Formula; Symmetry; System; measured; Functional; Remark; Result
BaMg2P2O8; P-3; -2% biaxial strain in the (0001) plane; -; GGA-PBEsol; -; V/N 14.9 Å^3/atom
Ca2RuPdZn; Imm2, orthorhombic; -; -; PET-OMat-S (machine-learned potential); -; "VRH shear modulus G 25.24 GPa; Hill-averaged Young's modulus 67.21 GPa; Poisson's ratio (Voigt–Reuss–Hill average) 0.331; polycrystalline longitudinal sound velocity 4.251 km s⁻¹; transverse sound velocity vt of the polycrystalline aggregate 2.135 km s⁻¹; Debye temperature (elastic) 257.7 K"
Ga7AlN8; Cm, monoclinic; pressure: 4 GPa; -; r²SCAN; -; "cell parameter a 21.26 Å; b lattice parameter 3.158 Å; lattice constant c 5.468 Å; ρ_calc 5.871 g/cm3; average nearest-neighbour interatomic distance 1.920 Å; minimum distance from Al to its nearest neighbors 1.884 Å"
CrRhGa; P3m1, trigonal; -; -; rMGGAC; doubtful; net spin moment 0.08 μB/atom
Pb7SSe5Te; R3m; -; -; PET-OMAD-S (machine-learned potential); -; V/N 28.7 Å^3/atom
K2TlNbO4; I-42m, tetragonal; -; -; SevenNet-l3i5 (machine-learned potential); -; V/N 21.1 Å^3/atom
Nb2Re2S5Te3; P3m1, trigonal; biaxial ε∥ = +2%, (0001) plane; -; BEEF-vdW; -; "DOS near EF (about ±0.4 eV) 0.795 states/eV per atom; strain energy 5.693 meV/atom; average in-plane stress (tensile positive) 2.000 GPa"
MnFe3; Pmma, orthorhombic; +3% strain applied along the [100] axis; -; r²SCAN; -; V/N 12.6 Å^3/atom
montroydite (mercury monoxide); Pnma, orthorhombic; -; -; HSE06+D3(BJ); -; "theoretical Eg^dir 2.710 eV; optical transition energy (median) 6.870 eV"
W4Ru2CoCu; Amm2, orthorhombic; +2% strain applied along the [001] axis; -; MGGAC; -; DOS near EF (about ±0.2 eV) 0.624 states/eV per atom
Y3Ga2SiGe; Cm; -; -; mBEEF; -; DOS near EF (about ±0.2 eV) 0.492 states/eV per atom
GaAl3PSb3; R3m, rhombohedral; -; -; v2-sregTM; -; DOS near EF (about ±0.2 eV) 0.033 states/eV per atom
AlGaN2; P3m1, trigonal; +1.2% strain applied along the [0001] axis; -; HSE06@PBE; -; theoretical E_gap 4.09 eV
CdI2-type silicon(IV) sulfide; -; strained +6.75% in shear between [0001] and [1-100]; -; AK13; -; theoretical Eg^dir 2.866 eV
MnFe2Si; Fm-3m; +2% biaxial strain in the (001) plane; unstrained MnFe2Si (Fm-3m): saturation moment per atom = 0.4625 μB (2 K, spontaneous magnetization); HSE; -; net spin moment 1.88 μB/atom
chalcopyrite AgInS2; I-42d; -0.5% uniaxial strain along [110]; -; GGA-PBEsol; -; "strain energy 0.103 meV/atom; uniaxial stress (+ tensile, − compressive) -0.241 GPa"
W3VCrN5; R3m; at 1.5 GPa; -; GGA-PBEsol; not the ground state; V/N 9.4 Å^3/atom
Mg10SeSTe8; C222, orthorhombic; -; -; GAM; doubtful: it includes the strain energy of another functional's geometry; formation energy from the elements -0.51 eV/atom
Sc3InO; Pm-3m, cubic; -; -; vdW-DF2; -; formation energy from the elements -1.54 eV/atom
Fe14CoNi; I4/mmm, tetragonal; +2% biaxial strain in (001), no Poisson relaxation; -; MEAM (force field); -; "strain energy 10.71 meV/atom; average in-plane stress (tensile positive) 6.992 GPa"
Fe2Ni7; P-62m, hexagonal; -; -; PET-OMat-S (machine-learned potential); -; "stiffness matrix element C44 38.44 GPa; Poisson's ratio (Voigt–Reuss–Hill average) 0.345; polycrystalline longitudinal sound velocity 5.693 km s⁻¹; transverse sound velocity vt of the polycrystalline aggregate 2.769 km s⁻¹; Debye temperature (elastic) 415.6 K"
MgCuS2; P3m1, trigonal; -; -; LDA; without LO-TO splitting; ω_max(Γ) 376 cm-1
SrCa3MgIn3; R-3m; R-3m order with 50% unlike pairs; -; WC; -; DOS near EF (about ±0.4 eV) 0.533 states/eV per atom
Sc2In2C; R-3m, rhombohedral; -; -; HSE; -; theoretical E_gap 0.00 eV